First-principles data

GGA-PBEsol run on NiCrO₄ (Pnma, orthorhombic) finished: volume = 11.2 Å³ per atom [measured: NiCrO4 (Cmcm): volume 11.51 Å³/atom (diffraction)]
PET-OMat-S+D3(BJ) (machine-learned potential) run on LiBS₂ (I-42d, tetragonal) finished: volume = 14.2 Å³ per atom
r²SCAN run on HgZn3S2Se2 (Cm), -1.5% uniaxial strain along [100] finished: volume = 22.5 Å³ per atom
SevenNet-l3i5+D3(BJ) (machine-learned potential) run on BiOF (Pbcm) finished: volume = 14.9 Å³ per atom [measured: BiOF (P4/nmm): volume 14.57 Å³/atom (diffraction)]
GGA-PBEsol run on Cd2SSe (P-4m2), +3% biaxial strain in the (001) plane finished: volume = 26.8 Å³ per atom
PET-MAD-S 1.6 (machine-learned potential) run on Hf₆AlSiC₄ (P-6m2, hexagonal) finished: volume = 14.8 Å³ per atom
GGA-PBE run on Hf₂TiN₃ (I4/mmm, tetragonal) finished: volume = 11.1 Å³ per atom
rSCAN run on delta-TiN, +2% uniaxial strain along [001] finished: volume = 9.6 Å³ per atom [measured: unstrained TiN (Fm-3m): volume 9.49 Å³/atom (diffraction)]
PET-MAD-S 1.6 (machine-learned potential) run on CoVSe₄ (Cmmm, orthorhombic) finished: volume = 19.1 Å³ per atom
PET-OMat-S (machine-learned potential) run on InAlAsSb (Pmm2, orthorhombic) finished: volume = 23.6 Å³ per atom
MACE-MPA-0 (machine-learned potential) run on ScCo₃C (Pm-3m, cubic) finished: volume = 10.9 Å³ per atom
MACE-MPA-0 (machine-learned potential) run on ScLuSe₃ (R-3c, rhombohedral) finished: volume = 27.1 Å³ per atom
PET-MAD-S 1.6 (machine-learned potential) run on Zn₃Se₂Te (P3m1, trigonal) finished: volume = 24.7 Å³ per atom
PBEsol+D3(BJ) run on Cs₂Pb₂Br₃Cl₃ (R-3m, rhombohedral), +2% biaxial strain in the (0001) plane finished: volume = 36.8 Å³ per atom
GGA-PBEsol run on beta-LiAl, +0.75% biaxial strain in the (001) plane finished: volume = 15.9 Å³ per atom
GGA-PBEsol run on LaGaPb (P6₃/mmc, hexagonal) finished: volume = 26.7 Å³ per atom